Computed values

Within r2SCAN, MoPt2 in No. 12 (no spin) is found to have a V/N of 15.1 Å³ per atom. In the lab, MoPt2 (Immm) shows a volume of 15.06 Å³/atom (diffraction).

Within r2SCAN, Ti4SiN3 in P63/mmc is found to have a V/N of 10.9 Å³ per atom.